Computed values

crystal	space group	case	method	remark	cell volume per atom [Å3/atom]	experimental value
CePtIn	P$\bar{6}$2m	+0.5% biaxial strain in the (0001) plane	PET-OMat-S (machine-learned potential)	-	23.1	-
Fe4Co	I4/mmm	-	DFT (PBE)	-	11.6	-
NbMoCo$_4$	F$\bar{4}$3m	-3.6% biaxial strain in the (001) plane	SevenNet-0 (machine-learned potential)	-	12.2	-
Ni$_2$AuIn$_3$	Cccm	-	DFT (PBE)	-	19.7	-
CdSn$_3$Te$_4$	P$\bar{4}$3m	-	DFT-LDA	-	40.8	-
NiFe	Fmmm	+2% uniaxial strain along [100]	DFT (PBEsol)	-	10.9	unstrained NiFe (P4/mmm): volume = 11.49 Å³/atom (diffraction)
Sr$_2$PdHgO$_4$	P4/mmm	-	SevenNet-0 (machine-learned potential)	-	18.9	-
LaBiAl2O6	P42/mcm	-	PET-OMAD-S (machine-learned potential)	-	10.8	-
monoclinic WO3	P21/c	-0.8% uniaxial strain along [100]	DFT (PBE)	-	14.3	unstrained WO3 (P21/c): volume = 13.24 Å³/atom (diffraction)
ordered Si$_{3.5}$Ge$_{1.5}$C$_2$	Cm	+1.5% uniaxial strain along [001]	DFT (PBE)	-	14.5	-
Zn$_3$SiSe	P3m1	-	r2SCAN meta-GGA	-	20.4	-
CdSn$_3$O$_4$	Cm	-	vdW-DF-cx	doubtful: it relaxed to a cell whose proportions differ from the given one's by over 8%	15.9	-